Crystal & Space group & Case & measured & Functional & Remark & Surface energy [J/m2] \\
\hline
La₂Sc₄Ge₃O₂ (101) & I4/mmm & 8.4 Å thick & - & MACE-MPA-0 (machine-learned potential) & - & 1.08 \\
Ba₂Sr₆Au (111) & Fm3̄m & 14.1 Å thick & - & HSE03 & doubtful: it includes the strain energy of another functional's geometry & 0.30 \\
Rh₂PtIn (100) & I4/mmm & 4.0 Å thick & - & HISS & doubtful: it includes the strain energy of another functional's geometry & 1.90 \\
ZnReF6 & R-3 & (11-20) surface, 10.3 Å film & - & SevenNet-l3i5 (machine-learned potential) & - & 0.54 \\
D022 WNi₃ (100) & - & 3.5 Å thick & - & HISS+SOC & doubtful: it includes the strain energy of another functional's geometry & 2.89 \\
CsIF6 & R-3 & (11-20) surface, 8.1 Å film & - & DFT (r2SCAN) & - & 0.00 \\
Pt (platinum) & I4/mmm & (110) facet, 11.9 Å thick & Pt (Fm-3m): mean surface energy = 2.49 J/m² (by extrapolating the liquid's surface tension to 0 K) & DFT (r2SCAN) & - & 1.56 \\
ordered SrS₀.₂Se₀.₈ (100) & I4/mmm & 6.5 Å thick & - & r²SCAN+SOC & - & 0.89 \\